Formula  Symmetry  System  Functional  Remark  Result  expt.
S$_{8}$Sn$_{3}$Ti  R$\bar{3}$m  +2% (11$\bar{2}$0) biaxial strain  MACE-MPA-0 (machine-learned potential)  -  volume 23.6 Å³/atom  -
InPd$_{2}$Y$_{2}$  P4/mbm  constrained to the Np$_{2}$Pd$_{2}$In lattice  PBEsol  -  bulk modulus 98 GPa  -
C$_{4}$Cl$_{4}$S$_{3}$  P$\bar{1}$  under an applied pressure of 2 GPa  rVV10  -  hole mass (harmonic mean over directions) 3.214 m_e  -
OsV$_{10}$  C2/m  -  PBEsol  -  density of states within about 0.4 eV of the Fermi level 1.276 states/eV per atom; shear modulus (Hill average) 56.71 GPa; Young's modulus (Hill average) 156.7 GPa; Poisson's ratio (Hill average) 0.381; longitudinal speed of sound in a polycrystal 6.021 km/s; transverse speed of sound in a polycrystal 2.638 km/s  -
Cd$_{2}$MgTe$_{6}$Zn$_{3}$  Cm  -1.5% (010) biaxial strain  r2SCAN  -  longest distance from Mg to its first shell of neighbours 2.769 Å; strain normal to the (010) plane 1.301 %  -
Cu$_{3}$FeS$_{4}$  I$\bar{4}$2m  -  r2SCAN  -  formation energy -0.42 eV/atom  -
B$_{2}$BaO$_{6}$Sc  R$\bar{3}$  +2% uniaxial strain parallel to [1$\bar{1}$00]  LDA  -  density of states within about 0.2 eV of the Fermi level 0.491 states/eV per atom  -
Co$_{6}$NiPt  P$\bar{6}$m2  -  PBEsol  -  density 11.41 g/cm³; mean distance to the nearest neighbour 2.447 Å; lattice constant a 5.031 Å; lattice constant c 4.031 Å; mean distance from the Ni site to its 12 nearest neighbours 2.502 Å  -
Na2CdSiSe4  I-42m  -  WC  -  formation energy -0.70 eV/atom  -
Bi$_{3}$O$_{9}$Ru$_{2}$Sc  C2/m  under an applied pressure of 5 GPa  HSE06  -  density of states within about 0.4 eV of the Fermi level 0.068 states/eV per atom; spin polarisation near the Fermi level -64.33 %; largest spin moment on one atom 0.704 μB  -
Ag$_{2}$CaO$_{4}$Sn  P2/m  -  SevenNet-l3i5 (machine-learned potential)  -  formation energy -1.33 eV/atom  -
Co$_{2}$Cu$_{3}$NiSn$_{2}$  Pm  +1% uniaxial strain parallel to [001]  SOGGA11  -  net magnetic moment 0.20 μB/atom  -
La$_{2}$O$_{3}$  Pnma  +1% (100) biaxial strain  r2SCAN  -  volume 16.0 Å³/atom  unstrained La2O3 (Ia-3): volume 18.62 Å³/atom (diffraction)
GeNa$_{2}$SSe$_{2}$  Cmc2$_{1}$  -  PBEsol  -  hole mass (harmonic mean over directions) 1.063 m_e; median energy of the optical transitions 5.471 eV  -
4Hb-TaS2  P63/mmc  +3% uniaxial strain along [1-100]  rMGGAC  -  density of states within about 0.4 eV of the Fermi level 0.520 states/eV per atom  -
LiAs3O8  C2/m  +3% biaxial strain in the (001) plane, other dimensions held  PBEsol  -  mean in-plane stress, positive in tension 6.518 GPa  -
GeV$_{8}$  I4/mmm  -  r2SCAN+rVV10  -  density of states within about 0.2 eV of the Fermi level 1.208 states/eV per atom  -
Hg$_{5}$Se$_{4}$Te  P3m1  -1% uniaxial strain parallel to [0001]  PBEsol  -  volume 30.0 Å³/atom  -
Hf$_{2}$PdZn  Fm$\bar{3}$m  -  PET-MAD-S 1.6 (machine-learned potential)  -  volume 17.8 Å³/atom  -
C$_{3}$H$_{6}$N$_{6}$O$_{5}$  P2$_{1}$/c  under an applied pressure of 6 GPa  r2SCAN+D3(BJ)  -  lowest optical phonon at the zone centre (negative if imaginary) -99.60 cm⁻¹  -
Hf$_{2}$Se$_{6}$Ta  R$\bar{3}$  -1.6% (0001) biaxial strain  r2SCAN+D3(BJ)  -  strain normal to the (0001) plane 0.676 %  -
Al$_{3}$AsGaSb$_{3}$  P3m1  +1% (10$\bar{1}$0) biaxial strain  r2SCAN  doubtful: the k-mesh, or the interpolation on it, may be too coarse  density of states within about 0.2 eV of the Fermi level 0.021 states/eV per atom  -
CCr$_{4}$P$_{3}$  C2  under an applied pressure of 12 GPa  PBEsol+DMFT  -  largest lasting moment of a d shell in the paramagnet 0.210 μB; largest instantaneous moment of a d shell 1.891 μB; mass enhancement of the quasiparticles 1.251  -
CuMn$_{4}$Te$_{8}$  F$\bar{4}$3m  -  mBEEF  -  density of states within about 0.4 eV of the Fermi level 0.407 states/eV per atom; spin polarisation near the Fermi level 71.88 %; largest spin moment on one atom 3.859 μB  -